Calculated properties

With DFT (r2SCAN), we obtain for Ni7RhGe8 (space group P-1) a bulk modulus of 153 GPa. With r2SCAN+U+rVV10, we obtain for Ti8O13 (space group R-3) a volume of 11.9 Å³ per atom. Calculations on Tl2ErCl5(102) (space group Pnma) with r2SCAN+rVV10 yield a surface energy of 0.29 J/m². With DFT (r2SCAN), we obtain for Sc6Ni2Pd (space group P-3m1) a volume of 18.9 Å³ per atom. Calculations on Rh5Sn3 (space group Pbam) with DFT (r2SCAN) yield a net moment of 0.00 μB per atom. With r2SCAN+rVV10, we obtain for Mg4VO5 (space group C2/m) an electrons' distance to the next band at their edge of 1.04 eV, a holes' least distance to the next band, among the states near their edge of 0.00 eV, a hole mass in the lightest direction of 3.17 mₑ, a distance from the holes' edge to the other spin's of 0.00 eV and a holes' distance to the next band at their edge of 0.07 eV. With the study of a molecule's splitting in DFT (r2SCAN, on a path from the gas that only a learned potential relaxed), we obtain for the (11-21) surface of HfCoGa (space group P-62m) (remark: on the HfCo side of (11−21)) a barrier to splitting gaseous H2 in r2SCAN of 0 eV. With DFT (r2SCAN), we obtain for La3Pt4Zn4 (space group Immm) a volume of 20.4 Å³ per atom. Calculations on the (210) surface of CaPtCd (space group Pnma) with DFT (r2SCAN) yield an adsorption energy of O by r2SCAN of -0.29 eV, an adsorption energy of OH by r2SCAN of -1.17 eV and an adsorption energy of O less that of OH by r2SCAN of 0.88 eV. Calculations on ordered Mg0.5Hg0.5Te (space group R3m) (gap: HSE06, wavelength: 589, thickness: 500) with an independent-particle absorption spectrum with spin-orbit coupling (r2SCAN, with HSE06's shift) yield a calculated height of the onset of absorption above the band gap with spin-orbit coupling of 0.09 eV, a refractive index at 589 nm with spin-orbit coupling of 3.01 and a birefringence at 589 nm with spin-orbit coupling of 0.075. With DFT (r2SCAN), we obtain for Pd3Ge4 (space group R-3m) a mean energy of a set of vacancies of 0.40 eV. Calculations on the (0001) surface of MgHfBr6 (space group P-31c) with r2SCAN+rVV10 yield an adsorption energy of CO by the try's functional of -0.092 eV and a length of the adsorbed CO's bond of 1.126 Å. With hybrid DFT (HSE06), we obtain for Cu3SbS3 (space group P212121) a calculated least direct gap of 2.19 eV and a calculated band gap with spin-orbit coupling of 1.94 eV. Experimentally, Cu3SbS3 (I-43m) has a band gap of 1.0 eV (approximate). Calculations on Ce3GeO8(102) (space group I-42m) with DFT (r2SCAN) yield an ionization potential of 6.30 eV. Calculations on CoP2O6 (space group C2/c) with r2SCAN+U+rVV10 yield an energy of formation of -2.20 eV per atom. With DFT (r2SCAN), we obtain for CdSO4 (space group Cmcm) a volume of 13.2 Å³ per atom. Measurements on CdSO4 (Pmn21) find a volume of 12.12 Å³/atom (diffraction).